Calculated properties

We ran PBE+D3(BJ) on CdSnO2 [Cm, #8] (on the lattice of SnZnO2) and found that its hole effective mass mh* harmonically averaged over directions is 0.359 m_0.

We ran PET-MAD-S 1.6 (machine-learned potential) on a sheet of Mo4S6TeSe (-1.5% biaxial strain in its plane) and found that its strain energy per atom is 6.233 meV per atom and its average in-plane stress (tensile positive) is -2.279 N/m.

When CrSi2 [P6422] (+2.4% uniaxial strain along [0001], other dimensions held) is calculated with PET-OMat-S+D3(BJ) (machine-learned potential) (remark: without LO-TO splitting), the top zone-centre optical mode is 464 cm-1. In the lab, CrSi2 (P6222) shows a highest zone-centre phonon of 456 cm⁻¹ (the highest Raman-active mode, at 295 K, by Raman spectroscopy, on a single crystal).

When Sn5Ge5Si2 [Cm] is calculated with DFT-PBE, the minimum distance from Ge to its nearest neighbors is 2.455 Å and the longest Ge bond length in the first coordination shell is 2.742 Å.

We ran DFT-PBE on Sn3GeO8 [C2/m] (-1.5% uniaxial strain along [100]) and found that its theoretical Eg is 0.67 eV.

We ran rVV10 on hexagonal Ge2Sb2Te5 [P-3m1] and found that its theoretical Eg is 0.32 eV. Experiment gives Ge2Sb2Te5 (P-3m1) an optical gap of 0.5 eV (hexagonal).

When CuAu-ordered Ga2PAs is calculated with DFT-PBE, the Hill-averaged shear modulus GH is 45.92 GPa, the VRH-averaged elastic modulus E is 112.6 GPa, the C11 is 138.1 GPa, the C12 is 21.26 GPa and the C13 is 46.85 GPa.

When CuGaF4 [R-3m] (on the lattice of CuInF4) is calculated with vdW-DF-cx, the theoretical Eg is 0.00 eV.

When TiZrBa2O6 [Amm2, #38] (+3% biaxial strain in the (001) plane) is calculated with DFT-PBEsol, the cell volume per atom is 14.4 Å³/atom.

When Mo2W3 [C2/m, #12] (-1.6% biaxial strain in the (001) plane) is calculated with DFT-r2SCAN, the theoretical Eg is 0.00 eV.

When In2Ga5As7 [P1] is calculated with DFT-PBE (remark: doubtful: it relaxed to a cell whose proportions differ from the given one's by over 8%), the cell volume per atom is 25.3 Å³/atom.

When Ge3Si3C [Cm, #8] (+2% uniaxial strain along [001], other dimensions held) is calculated with DFT-PBEsol, the mean distance to the closest neighbouring atom is 2.151 Å, the minimum distance from Si to its nearest neighbors is 1.926 Å and the longest Si bond length in the first coordination shell is 2.463 Å.

When wurtzite GaN [P63mc, #186] is calculated with PBE+D3, the theoretical Eg is 1.80 eV. In the lab, GaN (P63mc) shows a band gap of 3.4 eV (wurtzite, at Γ).

We ran PET-OMAD-S+D3(BJ) (machine-learned potential) on Al4YN5 [I4/m, #87] (remark: without LO-TO splitting) and found that its top zone-centre optical mode is 765 cm-1.

We ran DFT-PBEsol on AlGaPt [R-3m, #166] and found that its calculated density is 9.360 g/cc, its mean distance to the closest neighbouring atom is 2.544 Å, its lattice parameter a is 4.183 Å, its lattice parameter c is 20.49 Å and its mean distance between the platinum site and the 8 closest atoms is 2.562 Å.

When Cu3CS [Amm2, #38] is calculated with DFT-PBE, the cell volume per atom is 12.4 Å³/atom.